First-principles data

rVV10 gives Hf5Mo [Cmmm] a theoretical band gap E$_g$ of 0.00 eV.

sX-LDA gives Al$_2$S$_2$Se [I4$_1$md] a theoretical band gap E$_g$ of 3.40 eV.

evGW0@r2SCAN predicts that BeCd$_3$S$_2$Se$_2$ [R3m] (biaxially strained by +1% in the (10-10) plane) has a theoretical band gap E$_g$ of 1.88 eV.

HSE06 predicts that Ga$_2$AlSb$_2$As [Imm2] has a theoretical band gap E$_g$ of 1.29 eV.

PBEsol gives Cd2Mg2STe2Se [Amm2] a theoretical band gap E$_g$ of 1.10 eV.

HSE06 predicts that MgAl$_4$As$_4$Se [R3m] (same cell size and shape as CdAl$_4$As$_4$Se) has a theoretical band gap E$_g$ of 2.08 eV.

optB88-vdW gives CsRbHg$_2$Bi$_2$ [P4mm] a theoretical band gap E$_g$ of 0.00 eV.

HSE06 predicts that RbCaH$_2$F [P4/mmm] (uniaxial strain ε = +1.6% along [100]) has a theoretical band gap E$_g$ of 4.25 eV.

mBJ predicts that InGaBAlP$_4$ [Pm] (uniaxial strain ε = -2.4% along [001]) has a theoretical band gap E$_g$ of 1.23 eV.

In experiments on LaScO3 (Pnma), the band gap is 6.0 eV (onset of optical conductivity). r2SCANh gives LaScO$_3$ [P6$_3$/mmc] a theoretical band gap E$_g$ of 4.62 eV.

r²SCAN gives BaAu [R-3m] a theoretical band gap E$_g$ of 0.00 eV.

HSE06 gives SrAuZn$_2$Sn [Imm2] a theoretical band gap E$_g$ of 0.00 eV.